Simulation summary

At the r²SCAN level, MgPtIn in I4mm shows a (ρλ)_ab of 12.07 10⁻¹⁶ Ω m² and a ρ$_{0λ}$ along c of 15.19 10⁻¹⁶ Ω m².
At the rVV10 level, Sc$_{2}$Te$_{2}$S in R$\bar{3}$m shows a ΔH$_{f}$ of -1.42 eV per atom.
At the r2SCAN+SOC level, ZrNbTi$_{2}$Si$_{4}$ in Pm shows a volume of 15.7 Å³ per atom.
At the PBEsol+U level, SrCu$_{2}$O$_{4}$ in Pmna shows a volume of 13.5 Å³ per atom.
At the PBEsol level, Ru$_{6}$Zn$_{2}$Si$_{3}$Ge in I4mm shows a density of states within about 0.4 eV of the Fermi energy of 0.592 states/eV per atom, a G$_{H}$ of 97.48 GPa, a modulus of elasticity (Hill average) of 257.1 GPa, a highest phonon frequency at q = 0 for the cell used in the calculation of 365.2 cm⁻¹, a polycrystalline Poisson's ratio ν (Hill average) of 0.319 and a polycrystalline longitudinal elastic wave velocity v$_{l}$ of 6.162 km s⁻¹.
According to HSE06, MnFe$_{2}$Ni$_{3}$ in P4/mmm has a magnetic moment per atom of 2.28 Bohr magnetons per atom.
According to r2SCAN+D3(BJ), RhPdCuAl in F-43m (+1% biaxial strain in the (111) plane) has a volume of 13.2 Å³ per atom.
At the r2SCAN+SOC level, CsRb$_{2}$NbSe$_{3}$Te in Cm (uniaxial [010] strain of +3%) shows a calculated smallest direct gap of 1.987 eV.
According to optPBE-vdW, Cs$_{2}$Be$_{2}$Br$_{3}$Cl$_{3}$ in P1 has an electron effective mass m* of 0.38 m0.
At the SevenNet-l3i5 (machine-learned potential) level, Sr$_{2}$CdO$_{3}$ in Imm2 (+0.8% equibiaxial strain in (001)) shows a frequency of the lowest Γ-point optical mode (negative values denote imaginary frequencies) of 87.37 cm⁻¹.
At the HISS level, AgCu$_{2}$AsSe$_{4}$ in I$\bar{4}$2m (remark: doubtful) shows a calculated smallest direct gap of 1.181 eV.
According to r²SCAN, SrMgOTe in P6$_{3}$mc has an orientationally averaged effective hole mass (harmonic average) of 0.503 m0.
According to PET-MAD-S 1.6 (machine-learned potential), SrLaSi$_{4}$ in I$\bar{4}$m2 has a G$_{H}$ of 38.92 GPa, a modulus of elasticity (Hill average) of 96.15 GPa, a second-order elastic constant C$_{11}$ of 91.82 GPa, a second-order elastic constant C$_{12}$ of 34.73 GPa, a second-order elastic constant C$_{13}$ of 39.94 GPa and a second-order elastic constant C$_{33}$ of 145.2 GPa.
According to HSE06, Cs$_{2}$PbCl$_{5}$Br in I4mm has a calculated smallest direct gap of 2.139 eV.
According to r²SCAN, VFeO$_{3}$ in R3 has a density of states within about 0.2 eV of the Fermi energy of 0.477 states/eV per atom, a near-E$_{F}$ spin polarization of 20.56 % and a largest local magnetic moment (spin contribution) of 3.897 Bohr magnetons.
At the AM05 level, GaAl2P3 in Imm2 (+1% biaxial strain in the (001) plane) shows a calculated E$_{g}$ of 1.43 eV.
According to r²SCAN, Ti$_{4}$PtLi in P4/mmm has a volume of 16.7 Å³ per atom.
At the SevenNet-l3i5 (machine-learned potential) level, ScIrRhSi2 in I-4m2, #119 shows a volume of 15.8 Å³ per atom.
At the PBEsol level, SrRhF$_{6}$ in R$\bar{3}$ (in the unit cell of CaRhF$_{6}$) (remark: without LO-TO splitting) shows a highest optical phonon frequency at Γ of 598 cm⁻¹.
At the TASK level, InSb2O4Br in P4/mmm shows an orientationally averaged effective hole mass (harmonic average) of 0.747 m0 and a median photon energy of the optical transitions of 7.034 eV.
According to PBEsol, Nb$_{3}$Mo$_{5}$ in P$\bar{4}$m2 has a resistivity ρ at 300 K of 5.1 μΩ·cm.
According to PBEsol, Ti4Bi2Sb5As in Amm2 (+2.4% biaxial strain in the (010) plane, other dimensions held) (remark: without LO-TO splitting) has a highest optical phonon frequency at Γ of 254 cm⁻¹.
According to DD-RSH-CAM, Au2CuPS4 in I-4 has a calculated E$_{g}$ of 1.47 eV.
At the SevenNet-0 (machine-learned potential) level, CrB-type CaSi in Cmcm (remark: without LO-TO splitting) shows a highest optical phonon frequency at Γ of 294 cm⁻¹. As measured, CaSi (Cmcm) has a highest zone-centre phonon of 355.9 cm⁻¹ (film, micro-Raman at room temperature).
According to SCAN+rVV10, MgYIr$_{2}$Ga$_{2}$ in P$\bar{3}$m1 has a ΔH$_{f}$ of -0.80 eV per atom.
At the PBEsol level, BeCdSeTe in Pmm2 (uniaxial [001] strain of +1.5%) shows a strain energy of 0.880 meV per atom and an axial stress under uniaxial loading (tensile positive) of 0.782 GPa.
According to mBEEF, WNbSi in Pmmn has a calculated E$_{g}$ of 0.00 eV.
According to TM, SrO$_{2}$ in Cmcm (uniaxial [001] strain of +1.5%) (remark: doubtful: it relaxed to a cell whose proportions differ from the given one's by over 8%) has a volume of 17.3 Å³ per atom. Experimentally, unstrained SrO2 (I4/mmm) has a volume of 13.76 Å³/atom (diffraction).
According to r²SCAN, LuTa$_{2}$Ge$_{2}$ in I4/mmm has a ρ$_{calc}$ of 11.95 g/cm³, a mean NN distance of 2.647 Å, an a of 3.999 Å, a c-axis length of 11.86 Å and an average distance from the Lu site to its 8 nearest neighbors of 3.075 Å.
According to HSE06, LiK2BiCl6 in R3 (remark: without LO-TO splitting) has a highest optical phonon frequency at Γ of 265 cm⁻¹.
According to PBEsol, V$_{5}$Ru in Cmmm (+1.5% equibiaxial strain in (100)) (remark: without LO-TO splitting) has a highest optical phonon frequency at Γ of 296 cm⁻¹.
According to PBE0, LiTiPdIn in F$\bar{4}$3m has a calculated E$_{g}$ of 1.45 eV.